How well do first-principles methods describe CH6N8O5 (P21/m)?

### Volume
| source | value | notes |
|---|---|---|
| r2SCAN+rVV10 | 9.48 Å³/atom | calculated |
| lab | 9.95 Å³/atom | 100 K, diffraction |